Computed values

Crystal & Space group & Case & Functional & Remark & Result & experimental value \\
\hline
orthorhombic Al1 Cr1 F5 & Immm & - & DFT-PBEsol & - & net magnetic moment μ 0.57 μB per atom & - \\
orthorhombic Ge1 Si1 Ti2 & Pmma & - & PET-MAD-S 1.6 (machine-learned potential) & doubtful: it relaxed to a cell whose proportions differ from the given one's by over 8%; without LO-TO splitting & highest phonon wavenumber at q = 0 (without LO–TO splitting) 412 1/cm & - \\
rutile SnO$_2$ & P4$_2$/mnm & - & DFT-HSE06 & - & calculated lowest direct bandgap 2.267 eV & band gap = 3.6 eV (tetragonal) \\
cubic Al1 O2 Rb1 & Fd$\bar{3}$m & -0.8% biaxial strain in the (111) plane & DFT-PBEsol & doubtful & m$_h$* (harmonic average over directions) 1.674 m₀ & - \\
hexagonal Mo1 Se4 Ti1 & P$\bar{6}$m2 & - & DFT (LDA) & - & calculated E$_g$ 0.00 eV & - \\
rock-salt AlSb & Fm-3m & - & r²SCAN+D3(BJ) & doubtful: it includes the strain energy of another functional's geometry & relative energy vs. the sphalerite-type polymorph 276.8 meV atom⁻¹ & - \\
cubic Al3 Rh1 & Pm$\bar{3}$m & - & DFT-PBE & without LO-TO splitting & highest phonon wavenumber at q = 0 (without LO–TO splitting) 348 1/cm & - \\
rhombohedral Al3 Ga1 O6 & R3 & - & DFT-PBEsol & - & volume per atom 8.8 Å^3/atom & - \\
trigonal As1 In2 Sb1 & P3m1 & - & DFT-PBE & without LO-TO splitting & highest phonon wavenumber at q = 0 (without LO–TO splitting) 195 1/cm & - \\
MgHg3O4 & Pm & - & DFT-PBEsol & - & mass per unit volume 8.962 g/cm3; average nearest-neighbor distance 2.115 angstrom; cell parameter a 5.850 angstrom; unit cell dimension b 3.501 angstrom; c-axis lattice parameter 6.243 angstrom; lattice angle β of the conventional cell 90.32 degrees & - \\
TaNbMoP3 & Amm2 & - & DFT-r2SCAN & - & cell parameter a 6.530 angstrom; unit cell dimension b 3.293 angstrom; c-axis lattice parameter 17.17 angstrom; mass per unit volume 8.325 g/cm3; average nearest-neighbor distance 2.492 angstrom; shortest Nb–neighbor distance in the first coordination shell 2.520 angstrom & - \\
PdAg3 & I4/mmm & - & DFT-PBE & - & density of electronic states g(E) within roughly 0.2 eV on either side of the Fermi level 0.291 states/eV per atom; average v$_F$ 10.03 10⁵ m/s & - \\
NaFe5F12 & Cmmm & - & DFT-r2SCAN & - & largest atomic spin magnetic moment 3.940 μB & - \\
orthorhombic Mo1 Te4 W1 & Pmmn & -1.5% uniaxial strain along [001] & DFT-PBE & doubtful & m$_h$* (harmonic average over directions) 0.674 m₀ & - \\
orthorhombic As1 Cl2 Cu3 P2 & Fmm2 & at 4.5 GPa & DFT-PBE & - & cell parameter a 6.332 angstrom; unit cell dimension b 7.998 angstrom; c-axis lattice parameter 12.09 angstrom; mass per unit volume 4.323 g/cm3; average nearest-neighbor distance 2.265 angstrom; shortest As–neighbor distance in the first coordination shell 2.292 angstrom & - \\
monoclinic Ag2 Cu3 Pd1 Sn2 & Pm & - & PET-OMat-S (machine-learned potential) & - & formation enthalpy -0.07 eV/atom & - \\
monoclinic Fe2 Mn1 & C2/m & - & MACE-MPA-0 (machine-learned potential) & - & compression modulus 128 GPa & - \\
orthorhombic Ge1 O8 Si1 Sn2 & Pmmm & +3% shear strain between [010] and [100] & mBJ & - & calculated E$_g$ 2.89 eV & - \\
trigonal F6 Li2 Sn1 & P$\bar{3}$1m & - & DFT-HSE06 & - & calculated E$_g$ 7.38 eV & - \\
tetragonal CaTiO3 & I4/mcm & -1.2% biaxial strain in the (001) plane & DFT-PBE & - & volume per atom 11.3 Å^3/atom & unstrained CaTiO3 (I4/mcm): volume = 11.76 Å³/atom (298 K, diffraction) \\
monoclinic Hf1 N8 Si5 & Pm & - & DFT-PBE & - & m$_h$* (harmonic average over directions) 1.157 m₀ & - \\
trigonal As5 Ga6 P1 & P3m1 & +1.2% biaxial strain in the (10-10) plane & GFN1-xTB (tight binding) & - & strain energy 2.461 meV atom⁻¹; ⟨σ$_∥$⟩ (tension positive) 1.373 GPa & - \\
rhombohedral BaTiO$_3$ & R3m & -3% uniaxial strain along [0001] & PET-OMat-S (machine-learned potential) & - & strain energy 8.018 meV atom⁻¹; uniaxial stress (tension positive) -6.562 GPa & - \\
hexagonal Mo1 P1 & P$\bar{6}$m2 & +2.4% biaxial strain in the (0001) plane & optB88-vdW & - & density of electronic states g(E) within roughly 0.2 eV on either side of the Fermi level 0.487 states/eV per atom; average v$_F$ 5.174 10⁵ m/s; ⟨σ$_∥$⟩ (tension positive) 7.723 GPa & - \\
Cd2SSe & P3m1 & -4.5% biaxial strain in the (0001) plane, other dimensions held & DFT-PBEsol & - & lowest zone-centre optic mode frequency (negative when imaginary) 19.02 1/cm & - \\
body-centered cubic Ni & - & - & WC & doubtful: it includes the strain energy of another functional's geometry & energy relative to fcc 102.5 meV atom⁻¹ & - \\
trigonal Ba1 Bi2 Mg2 & P$\bar{3}$m1 & +3% biaxial strain in the (0001) plane & DFT-PBE & - & volume per atom 36.3 Å^3/atom & unstrained Ba1 Bi2 Mg2 (P-3m1): volume = 33.63 Å³/atom (diffraction) \\
fluorite-type CoSi$_2$ & Fm$\bar{3}$m & - & PET-OMat-S (machine-learned potential) & without LO-TO splitting & highest phonon wavenumber at q = 0 (without LO–TO splitting) 342 1/cm & - \\
trigonal N1 W2 & P$\bar{3}$1m & - & DFT (LDA) & doubtful: it includes the strain energy of another functional's geometry & formation enthalpy -0.34 eV/atom & N1 W2 (Fm-3m): formation enthalpy = -17.2 kcal/mol (298 K) \\
c-BP & - & - & DFT-PBE & without LO-TO splitting & highest phonon wavenumber at q = 0 (without LO–TO splitting) 800 1/cm & highest zone-centre phonon = 794 cm⁻¹ (zinc blende, 300 K, Raman scattering) \\
monoclinic C2 Fe3 Ni3 & C2 & -1.5% uniaxial strain along [001] & DFT-PBE & - & density of electronic states g(E) within roughly 0.2 eV on either side of the Fermi level 0.727 states/eV per atom; spin polarization near E$_F$ -31.44 %; largest atomic spin magnetic moment 2.202 μB & - \\
rhombohedral Cd2 Se1 Te1 & R$\bar{3}$m & - & PET-MAD-S 1.6 (machine-learned potential) & without LO-TO splitting & highest phonon wavenumber at q = 0 (without LO–TO splitting) 141 1/cm & - \\